Calculated properties

Compound  Space group  Case  observed  Functional  Remark  Result
PbCdSn2TeSe3  Pmmm  -  -  HSE06  -  computed VBM–CBM gap 0.00 eV
Pb4ZnSe2Te3  I4mm  -  -  PET-OMat-S (machine-learned potential)  -  average volume per atom 31.6 Å³ per atom
K2TeCl4I2  I4/mmm  -  -  vdW-DF3-opt2  -  average volume per atom 33.0 Å³ per atom
Ti6Al2PN  C2/m  -  -  r²SCAN+SOC  -  density of states within about 0.2 eV of the Fermi energy 0.633 states/eV per atom
SrTa4O11  P6_322  uniaxial strain ∥ [1-100]: -1%  -  HSE06  -  computed lowest direct band-gap energy E_dir 5.187 eV
CdSnS  P3m1  (0001) biaxial strain, ε = -1.2%  -  CHGNet 0.3.0 (machine-learned potential)  -  average volume per atom 24.2 Å³ per atom
In3Al3P4As2  P3m1  (0001) biaxial strain, ε = +3%  -  HSE06  -  average volume per atom 24.9 Å³ per atom
Cu2TiF6  P-31m  -  -  PBEsol  doubtful  static k value 16.6
skippenite (Bi2Se2Te)  R-3m  -  Bi2Se2Te (alloy, R-3m): band gap 0.25 eV (ARPES at 10-80 K)  HSE06+D3  -  computed VBM–CBM gap 1.33 eV
MgPb2Zn3Te6  P3m1  -  -  HLE16  -  directionally averaged hole effective mass (harmonic mean) 0.724 m_e
PdFe6  C2/m  -  -  PET-OMat-S (machine-learned potential)  without LO-TO splitting  maximum zone-center phonon frequency (no LO-TO splitting) 276 cm-1
SnS2  R-3m  at 2 gigapascals  -  r²SCAN+D3(BJ)  -  average volume per atom 21.7 Å³ per atom
AlGaS2Se  Cmc2_1  (010) biaxial strain, ε = -1.6%  -  r²SCAN+D3(BJ)  -  directionally averaged hole effective mass (harmonic mean) 1.037 m_e; strain energy Es 6.114 meV atom⁻¹; direction-averaged in-plane stress σip (positive for tension) -2.934 GPa
Pd3Co3Ni  I4mm  -  -  PBEsol  -  magnetization M 0.98 Bohr magnetons per atom
Ca2NiN2  C2/m  uniaxial strain ∥ [010]: -1%  unstrained Ca2NiN2 (I4/mmm): volume 15.56 Å³/atom (297 K, diffraction)  HISS  -  average volume per atom 15.3 Å³ per atom
Ta2Nb5  I4/mmm  (001) biaxial strain, ε = +1%  -  r2SCAN  -  a-axis lattice constant 3.334 Å; c lattice constant 22.89 Å; theoretical density 10.79 g cm⁻³; mean nearest-neighbour (NN) spacing 2.865 Å; min. Nb–1NN distance 2.863 Å; distance from niobium to the furthest atom in its first coordination sphere 2.870 Å